La2CrO6 (I-42m) | PBE | V/N: 16 Å^3/atom; vs experiment: La2CrO6 (C2/c): volume = 14.26 Å³/atom (diffraction)
ScB3O6 (C2) | PBEsol | V/N: 12 Å^3/atom
CoRuNi2Ge4 (Pm) | PBE | V/N: 14 Å^3/atom
MgInS₂I (P2/m) | PBEsol | V/N: 26 Å^3/atom
rock-salt AgCl | AM05 | V/N: 21 Å^3/atom; vs experiment: volume = 21.33 Å³/atom (diffraction)
cubic diamond (C), (111) biaxial strain, ε = +0.75% | PET-OMat-S+D3(BJ) (machine-learned potential) | V/N: 6 Å^3/atom; vs experiment: unstrained C (Fd-3m): volume = 5.67 Å³/atom (323 K, diffraction)
CaMg₂Sb₂ (calcium magnesium antimonide) (P3̄m1), (0001) biaxial strain, ε = +0.75% | LDA | V/N: 27 Å^3/atom; vs experiment: unstrained CaMg2Sb2 (P-3m1): volume = 28.51 Å³/atom (diffraction)
SnSi₂Ge₃ (C222), (001) biaxial strain, ε = -2% | PBEsol | V/N: 23 Å^3/atom
Ga₂AlN₃ (gallium aluminum nitride) (Cm), uniaxial strain ε = -1.5% along [100] | PBE | V/N: 11 Å^3/atom
β-Ta (P42/mnm) | PBEsol | V/N: 18 Å^3/atom; vs experiment: Ta (P-421m): volume = 18.44 Å³/atom (295 K, diffraction)
Ta2O5 (Cmmm), +1.2% biaxial strain in the (010) plane | PBEsol | V/N: 14 Å^3/atom; vs experiment: unstrained Ta2O5 (Pmmm): volume = 12.73 Å³/atom (diffraction)
CrSeTe (P3m1) | optB88-vdW | V/N: 24 Å^3/atom
W₂MoO₉ (tungsten molybdenum oxide) (Cmmm), uniaxial strain ε = -2% along [100] | PBE | V/N: 15 Å^3/atom
AlNbO₄ (aluminum niobium oxide) (P4̄m2) | MACE-MPA-0 (machine-learned potential) | V/N: 10 Å^3/atom
SnPtCo₂O₄ (tin platinum cobalt oxide) (C2/m), (001) biaxial strain, ε = -0.8% | PET-OMAD-S (machine-learned potential) | V/N: 11 Å^3/atom
intermetallic AuIn₄ (Ccce), (010) biaxial strain, ε = +1% | vdW-DF2 | V/N: 32 Å^3/atom
LiInO₂ (lithium indium oxide) (I4₁/amd) | PBEsol | V/N: 11 Å^3/atom
intermetallic PtNi₃Zn₄ (R3) | PET-OMat-S (machine-learned potential) | V/N: 13 Å^3/atom
GaAlNSb (R3m) | PBE+D4 | V/N: 18 Å^3/atom
InGa₃O₆ (indium gallium oxide) (Cm), (100) biaxial strain, ε = -0.8% | GFN1-xTB (tight binding) | V/N: 12 Å^3/atom
KLuMn2F8 (I422) | PBE+U | V/N: 14 Å^3/atom
MgCoO2 (R-3m) | PBEsol | V/N: 9 Å^3/atom
TaCo₂As (tantalum cobalt arsenide) (I4₁/amd) | PBE | V/N: 13 Å^3/atom
Ba₃Ti₂SnO₉ (barium titanium tin oxide) (P4/mmm), at 12 GPa | PBE | V/N: 13 Å^3/atom